Calculated properties

Crystal  Symmetry  System  Functional  Remark  Result  observed
Y2PdGa  Fm-3m  (110) face, 7.4 Å thick film  LDA  -  surface formation energy 1.19 J m-2  -
Ti5In4Al  P4/mmm  (101) surface, 8.7 Å film  r2SCAN  -  work function φ 3.66 eV  -
Pt2Si3  P63/mmc  -  r2SCAN  -  unit-cell edge length a 3.909 Å; c-axis length 12.01 Å  Pt2Si3 (P63/mmc): a = 3.841, c = 11.924 Å (film, X-ray diffraction)
fergusonite YNbO4  -  Re on the Y site, 1 out of 8  MVS  -  total spin moment m_s of the cell 1.987 Bohr magnetons; maximum site-projected spin moment 1.699 Bohr magnetons  -
Cu2ZnBr4  I-42m  -  r2SCAN  -  ΔH_f -0.75 eV per atom  -
Nb3S4  P63/m  vanadium on the Nb site, 1 out of 12  PBEsol  -  N(E) within ~0.4 eV of E_F 0.418 states/eV per atom  -
Mg2C3  C2/m  W on the Mg site, 1 out of 16  HSE06  -  theoretical width of the largest electronic gap close to E_F 0.561 eV; theoretical HOMO-LUMO gap 0.561 eV; total spin moment m_s of the cell 2 Bohr magnetons; maximum site-projected spin moment 0.981 Bohr magnetons  -
BSiGeP  P-4  -  PET-OMat-S (machine-learned potential)  -  incompressibility 107 GPa  -
Pt3Cu2  P-3m1  -  PBEsol  without LO-TO splitting  highest Γ-point phonon frequency 248 cm^-1  -
Cs2In2As2O  C2/m  (010) surface, 6.5 Å film  HSE06  -  surface formation energy 0.43 J m-2  -
BaAu5  P6/mmm  (10-10) face, 16.0 Å thick film  HISS  -  work function φ 4.30 eV  -
ZrAuIn  -  thin (10-10)-oriented layer, ≈12-Å-thick layer with the outermost Au substituted by Cu, indices in the ordered crystal's lattice basis  HSE06  -  magnetization M 0.12 Bohr magnetons per atom  -